First-principles data

PET-MAD-S 1.6+D3(BJ) (machine-learned potential) run on wurtzite ZnSe in P63mc, -2.25% uniaxial strain along [1-100] finished: volume = 22 Å³ per atom [experimental value: unstrained ZnSe (P63mc): volume 22.39 Å³/atom (diffraction)]
DFT (PBEsol) run on K2NiF4-type Ba2ZrO4, +3% uniaxial strain along [001] finished: volume = 17 Å³ per atom [experimental value: unstrained Ba2ZrO4 (I4/mmm): volume 17.16 Å³/atom (diffraction)]
DFT (PBEsol) run on Cr3Te4 in R-3, No. 148 finished: volume = 22 Å³ per atom
DFT (r2SCAN) run on Ti4C3O in Cmmm finished: volume = 10 Å³ per atom
DFT (r2SCAN) run on Ag5NiSn2 in R3m, No. 160 finished: volume = 18 Å³ per atom
DFT (PBEsol) run on Cd3HgZn4Se8 in R3m, No. 160 finished: volume = 25 Å³ per atom
DFT (LDA) run on Mg3HfAu4 in P4/mmm, No. 123 finished: volume = 17 Å³ per atom
DFT (PBEsol) run on Ir2Ag3Cu2 in C2/m, No. 12 finished: volume = 14 Å³ per atom
DFT (r2SCAN) run on Ni3In2Se2 in R-3m, No. 166 finished: volume = 17 Å³ per atom
PET-OMat-S (machine-learned potential) run on Be3Zn3S4Te2 in P3m1, No. 156, +1.5% biaxial strain in the (0001) plane finished: volume = 21 Å³ per atom
DFT (r2SCAN) run on Zr2TiWN4 in C2/m, No. 12 finished: volume = 11 Å³ per atom
DFT (LDA) run on BaNbB4 in P6/mmm, No. 191 finished: volume = 11 Å³ per atom
DFT (r2SCAN) run on ordered Cd0.6Hg0.4Se in R3m, No. 160 finished: volume = 29 Å³ per atom
DFT (r2SCAN) run on L11 PtCu, +0.8% biaxial strain in the (10-10) plane finished: volume = 14 Å³ per atom
DFT (r2SCAN) run on D022 TiAl3 finished: volume = 16 Å³ per atom
DFT (PBEsol) run on MnNi7 in Fm-3m finished: volume = 11 Å³ per atom
hybrid DFT (HSE06) run on Zr6CrSb2 in P-62m, No. 189 finished: volume = 21 Å³ per atom
DFT (LDA) run on PbF4 in I-43m, at 2 GPa (remark: doubtful) finished: volume = 12 Å³ per atom [experimental value: PbF4 (I4/mmm) at ambient pressure: volume 14.48 Å³/atom (diffraction)]
rigid-ion Morse (force field) run on reidite (ZrSiO4) in I4_1/a, No. 88, -0.75% biaxial strain in the (110) plane finished: volume = 10 Å³ per atom [experimental value: unstrained ZrSiO4 (I41/a): volume 10.09 Å³/atom (diffraction)]
DFT (PBEsol) run on FeSbTe in P2_1/c, No. 14, +1.5% uniaxial strain along [100] finished: volume = 20 Å³ per atom
PET-OMAD-S (machine-learned potential) run on CuInSn in P4mm, No. 99 finished: volume = 20 Å³ per atom
r²SCAN+D3(BJ) run on C6H14N4O4Te2 in P-1, No. 2, at 0.5 GPa finished: volume = 11 Å³ per atom
vdW-DF3-opt1 run on Bi2AlS4Cl in C2/m (remark: doubtful: it relaxed to a cell whose proportions differ from the given one's by over 8%) finished: volume = 22 Å³ per atom
DFT (PBEsol) run on ordered YP0.8Sb0.2 in R-3m, No. 166 finished: volume = 23 Å³ per atom
DFT (PBEsol) run on KAgCl3 in R-3c, No. 167 finished: volume = 25 Å³ per atom
hybrid DFT (HSE06) run on CoGe2 in P4_2/mnm, No. 136 finished: volume = 16 Å³ per atom
MACE-MPA-0 (machine-learned potential) run on K2MnCl4Br2 in I4/mmm, No. 139, -1.2% uniaxial strain along [001] finished: volume = 29 Å³ per atom
SevenNet-0+D3(BJ) (machine-learned potential) run on C4H6I2N2Zn in Cmcm, No. 63, at 1 GPa finished: volume = 15 Å³ per atom [experimental value: C4H6I2N2Zn (Cmcm) at ambient pressure: volume 17.37 Å³/atom (220 K, diffraction)]
PET-OMAD-S (machine-learned potential) run on CaAuAs in P-6m2, No. 187 finished: volume = 22 Å³ per atom
DFT (r2SCAN) run on Y4AuAsSe2 in P2/m, No. 10, -1.6% uniaxial strain along [010] finished: volume = 25 Å³ per atom
hybrid DFT (HSE06) run on Mg2Sc2O5 in P6_3/mmc, No. 194 finished: volume = 12 Å³ per atom
PET-OMat-S (machine-learned potential) run on Ti3WAlCo in Amm2, No. 38 finished: volume = 15 Å³ per atom